First-principles data

Calculations on C4 Nb1 Si2 Ta1 [#156] (-1.5% (10-10) biaxial strain) with PET-OMat-S (machine-learned potential) (remark: without LO-TO splitting) yield a highest phonon wavenumber at q = 0 (without LO–TO splitting) of 744 cm⁻¹.

With SevenNet-0 (machine-learned potential), we obtain for Cd1 Pb3 Se4 [#12] (-0.75% (010) biaxial strain) a V/N of 28.2 A^3/atom.

Calculations on Ca2 Cd2 Te5 Zn1 [#160] with HSE06 yield a V/N of 37.4 A^3/atom.

With HSE12, we obtain for Nb1 Ru2 Ti1 [#123] (strained +3.6% in shear between [100] and [001]) a mean density of states in a window of roughly ±0.2 eV centred on EF of 0.393 states/eV per atom, an average vF of 6.025 10⁵ m/s, a strain energy of 6.582 meV per atom and a shear stress of 3.955 GPa.

Calculations on Ag1 Mo6 Rh1 [#200] with BEEF-vdW yield a V/N of 15.9 A^3/atom.

With PBEsol, we obtain for Ge3 Si5 [#115] (+3.6% (110) biaxial strain) a V/N of 21.8 A^3/atom.

Calculations on BaLa2Ir [R3m] with LDA yield a formation enthalpy of -0.40 eV/atom.

With r²SCAN, we obtain for Cs1 F6 Os1 [#166] a V/N of 18.6 A^3/atom.

With HSE06, we obtain for Cd1 Nb2 O6 [#12] a crystallographic density Dx of 5.442 g/cm³, an average distance from each atom to its closest neighbor of 1.894 Å, a lattice parameter along the a axis of 9.967 Å, a b-axis lattice constant of 3.784 Å, a unit cell dimension c of 7.057 Å and an interaxial angle β in the conventional cell of 115.3 degrees. Experimentally, Cd1 Nb2 O6 (Pbcn) has a density of 5.93 g/cm³ (single crystal, 290 K).

With HSE06, we obtain for Mg1 O4 Ru1 [#30] (remark: doubtful: it relaxed to a cell whose proportions differ from the given one's by over 8%) a θD from the mean sound velocity of 552.7 K.

With PET-OMat-S+D3(BJ) (machine-learned potential), we obtain for S1 Sr2 Te1 [#123] a ΔE_mix vs. Fm-3m SrS and Fm-3m SrTe of 103.2 meV per atom.

Calculations on Cu3Au-type PdAu3 with SCAN yield a computed band gap of 0.00 eV.

With PET-MAD-S 1.6 (machine-learned potential), we obtain for Cd1 Cu2 Ge1 Se2 Te2 [#42] a Voigt–Reuss–Hill shear modulus of 20.38 GPa, a Young's modulus (Voigt–Reuss–Hill average) of 54.32 GPa, a Hill-averaged Poisson ratio of 0.333, a longitudinal wave velocity of the polycrystalline aggregate of 3.736 km/s, a transverse acoustic velocity vT in polycrystalline form of 1.871 km/s and a θD from the mean sound velocity of 211.3 K.

With rVV10, we obtain for Pt3 S4 Se1 Te1 [#146] a formation enthalpy of -0.41 eV/atom.

Calculations on NiAs-type IrSn (at 6 GPa) with r²SCAN yield a computed band gap of 0.00 eV.

Calculations on Ca2 Cd1 F2 Se2 [#115] with GLLB-SC yield a conduction-band effective mass of 0.34 m0.

Calculations on NbRuCo2 [P4/mmm] (+3% shear strain between [001] and [110]) with PBEsol (remark: without LO-TO splitting) yield a highest phonon wavenumber at q = 0 (without LO–TO splitting) of 249 cm⁻¹.

With PBEsol, we obtain for Hf2 O8 Sn1 V1 [#35] a V/N of 11.7 A^3/atom.

Calculations on beta-TeO3 (+1.6% [0001] uniaxial strain, lateral dimensions fixed) with HSE06 yield a computed band gap of 2.71 eV. As measured, unstrained TeO3 (VF3-type rhombohedral (phase I, beta-TeO3), R-3c) has a band gap of 3.25 eV (powder).

Calculations on Au10InSn [C2/m] with PET-OMat-S (machine-learned potential) yield a bulk elastic modulus of 110 GPa.

With SCAN, we obtain for Au3 Ge1 Sr2 [#166] (+0.75% (0001) biaxial strain) a mean density of states in a window of roughly ±0.2 eV centred on EF of 0.372 states/eV per atom.

With SOGGA, we obtain for MoWAl [I4mm] a ρ0λ within the basal plane of 12.29 10⁻¹⁶ Ω m² and a ρ0λ along c of 6.936 10⁻¹⁶ Ω m².

Calculations on Ge1 Li2 Mo1 N4 [#82] (under biaxial strain of +2% in the (001) plane, other dimensions fixed) with HSE06 yield a frequency of the lowest Γ-point optical mode (negative values denote imaginary frequencies) of 246.8 cm⁻¹.

Calculations on TiTe2 [P63mc] with r²SCAN+D3(BJ) yield a frequency of the lowest Γ-point optical mode (negative values denote imaginary frequencies) of 21.31 cm⁻¹.